When CdZnK6H10 [I-42m, No. 121] is calculated with PET-OMAD-S (machine-learned potential), the cell volume per atom is 17.5 A^3/atom. We ran DFT-PBEsol on PbGe2F6 [C2/m, No. 12] and found that its cell volume per atom is 16.9 A^3/atom. When SrAc2S2H4 [I4/mmm] is calculated with PET-MAD-S 1.6+D3(BJ) (machine-learned potential), the cell volume per atom is 18.8 A^3/atom. We ran DFT-PBEsol on W2TaTi [F-43m, No. 216] and found that its cell volume per atom is 16.0 A^3/atom. We ran r2SCAN+D4 on Ag3Au3Mg2 [Immm, No. 71] and found that its cell volume per atom is 17.3 A^3/atom. When Pt2ZrMg [Cmcm, No. 63] is calculated with DFT-HSE06, the cell volume per atom is 17.8 A^3/atom. When Ru4TaTi3 [P4/mmm, No. 123] is calculated with DFT-PBEsol, the cell volume per atom is 14.5 A^3/atom. When SnBa5S6 [C2/m, No. 12] is calculated with PET-OMat-S (machine-learned potential), the cell volume per atom is 32.3 A^3/atom. When Ga4RhSc5 [P4/mmm, No. 123] is calculated with PET-OMat-S (machine-learned potential), the cell volume per atom is 18.6 A^3/atom. When Pt5In2Ga [Pbam] is calculated with GAM, the cell volume per atom is 16.8 A^3/atom. When ordered Sc2Te1.75Se1.25 [P1, No. 1] is calculated with DFT-r2SCAN, the cell volume per atom is 27.9 A^3/atom. Measurements on SrAu2Ge2 (I4/mmm) find a volume of 21.05 Å³/atom (diffraction). We ran DFT-PBEsol on SrAu2Ge2 [Fmmm] and found that its cell volume per atom is 21.1 A^3/atom. When Mo2BaO6 [C2/m, No. 12] is calculated with DFT-r2SCAN, the cell volume per atom is 15.1 A^3/atom. We ran MACE-MPA-0 (machine-learned potential) on In3Ir2TiZr2 [Amm2, No. 38] and found that its cell volume per atom is 19.5 A^3/atom. We ran DFT (LDA) on Sr2K2Ge2O7 [P-3, No. 147] and found that its cell volume per atom is 16.9 A^3/atom. We ran DFT-r2SCAN on Al4SnSiTe2 [I-4] and found that its cell volume per atom is 28.3 A^3/atom. When SnMn2F6 [P-31m, No. 162] is calculated with DFT-HSE06, the cell volume per atom is 15.3 A^3/atom. When TaCoNiSi3 [R3m] is calculated with MACE-MPA-0 (machine-learned potential), the cell volume per atom is 14.3 A^3/atom. When Sr2VInAl2S8 [P-42m] is calculated with vdW-DF, the cell volume per atom is 26.3 A^3/atom. We ran DFT-r2SCAN on ordered Sn0.5Ge1.5C [P3m1, No. 156] and found that its cell volume per atom is 17.0 A^3/atom. We ran MS1 on GeSc2Te4 [I-4, No. 82] and found that its cell volume per atom is 38.2 A^3/atom. When V2Nb2CN3 [P3m1, No. 156] is calculated with DFT-PBEsol, the cell volume per atom is 9.5 A^3/atom. We ran SevenNet-0 (machine-learned potential) on PbAgCs2Br6 [I4/m, No. 87] and found that its cell volume per atom is 37.8 A^3/atom. We ran DFT-PBEsol on MgBeZn2Te4 [Pm] and found that its cell volume per atom is 27.6 A^3/atom.